| Compound | Space group | Case | Theory | Remark | Result | experiment |
|---|---|---|---|---|---|---|
| filled Re3B-type V₃PN | - | - | RPBE | not checked against measurements; the phonons aren't converged | electron-phonon coupling constant λ 1.23; transport electron-phonon coupling constant λ_tr along a 1.32; λ_tr along the b axis 1.06; transport EPC constant λ_tr (c axis) 1.13; ω_ln (log-averaged phonon frequency) 14.8 meV | electron–phonon coupling constant = 0.55 (polycrystal, by McMillan's formula, McMillan formula from Tc and Debye temperature) |
| dissociation of AsBr₂ into AsBr and Br in the gas phase | - | - | CCSD(T)//ωB97X-D3(BJ) | not checked against measurements | bond dissociation energy at 0 K 2.49 eV | - |
| fluorinated monoclinic HfO2(-111), with 18.3 F per nm² | - | O atom (bonded to H and C, and to Hf of the surface; donating an H bond to F) of intact adsorbed MeOH, coverage 0.76 per nm² | r2SCAN ΔSCF on r2SCAN+rVV10 geometries | its lab check passed, but had no case like this; the surface is metastable, as it has a lower form; a bond of the surface opens | O 1s core-level binding energy (CLBE, from the surface's pre-adsorption vacuum level, aligned to one measured peak) 540.07 eV; O 1s core-level shift with respect to the substrate line 2.23 eV; O 1s core-level shift excluding final-state screening, relative to the same line of the substrate 0.74 eV; O 1s core-level shift from the substrate line (final-state part only) 1.49 eV | - |
| Si₀.₅Ge₀.₅(100)-(2×1) with H-capped dimers (one H per dimer atom) and adsorbed N₂O | - | molecular adsorption, coverage 0.82 nm⁻² | ωB97M-V//r2SCAN+rVV10 | not checked against measurements; one random arrangement of the alloy; at best metastable, as a reacted form is lower in r2SCAN+rVV10 | adsorption energy (negative if bound) -0.22 eV | - |
| gaseous MoCl2 | - | name: molybdenum dichloride | ωB97M-V//ωB97X-D3(BJ) | not checked against measurements | IE_v 8.88 eV; IP_ad 8.69 eV; EA_vert 1.66 eV; adiabatic electron affinity 2.35 eV; anion vertical electron detachment energy (VEDE) 2.72 eV | - |
| dissociative electron attachment to gas-phase SiCl(NCO) forming NCO⁻ and SiCl | - | - | PBE0-D3(BJ)//ωB97X-D3(BJ) | not checked against measurements | 0 K thermochemical limit for the reaction 1.26 eV | - |
| the aqueous equilibrium [Pd(OH)(H2O)3]⁺ ⇌ [Pd(OH)2(H2O)2] + H⁺ | - | - | LC-ωPBE-D3(BJ)/SMD//B3LYP-D4 with no outer waters and a literature proton hydration energy | the same calculation in ωB97M-V/SMD missed its lab check; the method's mean absolute error on like measurements is 4.1 log units | acid dissociation constant (pKa) at 25 °C 5.5 | - |
| dissociation of InH(OH₂)⁺ into InH⁺ and H₂O in the gas phase | - | - | ωB97M-V//ωB97X-D3(BJ) | not checked against measurements | fragmentation energy at 0 K 1.08 eV | - |
| interfacial O in the Cu(111)/TaN(111) coincidence cell (rocksalt TaN terminated by Ta) | - | one impurity atom per 0.72 nm², near-coincidence match of 13:9 surface cells, in-plane rotation 13.9°, misfit accommodated by straining TaN -2.3% and -2.3% | DFT-r2SCAN | this method missed its lab check; an idealized interface, with no sites tried inside the TaN; the partner has distorted; the conductor would break within itself first | ΔW_sep per solute atom (Rice-Wang), solute on the Cu fracture surface, negative for embrittlement 1.06 eV; solute-induced change in work of separation, with the solute on the Cu side after fracture 0.24 J m-2 | - |
| monoclinic (P21/c) HfO2 with Be on 3.12% of the cation sites and compensating vacancies on 1.56% of the O sites | - | clamped to the polar phase's (111) plane at +2% biaxial strain, in its own lowest orientation, one quasi-random Hf31BeO63 cell | HSE06 on r2SCAN+rVV10 geometries | not checked against measurements | calculated electronic band gap (counting any defect levels) 5.31 eV | - |
| gaseous YCl | - | name: yttrium monochloride | ωB97X-D3(BJ) | - | stockholder (Hirshfeld) charge on Y 0.28 e; stockholder (Hirshfeld) charge on Cl -0.28 e | - |
| the reaction SiCl2I* → SiCl2* + I* on Si-terminated TaSi2(10-12) | - | - | harmonic transition-state theory on optB88-vdW//rev-vdW-DF2 | the same calculation in rev-vdW-DF2 missed its lab check on barriers; the surface itself rearranges | log10 of the reverse rate constant in s⁻¹ at 300 °C, per site at unit coverages 8.7 | - |
| single Mo adatom on W(110) with 0.25 ML Ge substituted into the top layer | - | - | transition-state theory on PBEsol with r2SCAN+rVV10's prefactor | not checked against measurements; the adatom is metastable, as it's lower once it enters or rearranges the surface; the added element's arrangement is assumed | rate constant k_hop(25 °C) per path, easiest direction 0.0014 s⁻¹; rate constant k_hop(100 °C) per path, easiest direction 1.6 s⁻¹; rate constant k_hop(250 °C) per path, easiest direction 4500 s⁻¹; rate constant k_hop(400 °C) per path, easiest direction 380000 s⁻¹ | - |
| cobalt monosilicide | P2₁3, no. 198 | Co randomly substituted for Si, 12.0 per 100 lattice sites, i.e. 24% of the Si sublattice, ferromagnetic initialization | DFT-PBEsol | - | crystallographic density D_x 7.42 g/cm^3; volume change relative to the perfect crystal with the same number of lattice sites (uncertainty at least 0.5 percentage points) 0.2 % | - |
| electron-impact ion-pair formation from gas-phase GaH(NH₂)₂ yielding GaH(NH₂)⁺ and NH₂⁻ | - | - | r2SCAN-D4//ωB97X-D3(BJ) | not checked against measurements | 0 K thermochemical limit for the reaction 10.05 eV | - |
| polar orthorhombic (Pca21) Hf0.5Zr0.5O2 with Pb on 3.12% of the cation sites and compensating vacancies on 1.56% of the O sites | - | stress-free, one quasi-random Zr16Hf15PbO63 cell, uniform polarization reversal through the tetragonal structure | HSE06 on r2SCAN+rVV10 geometries | - | calculated electronic band gap (at the transition state) 4.13 eV | - |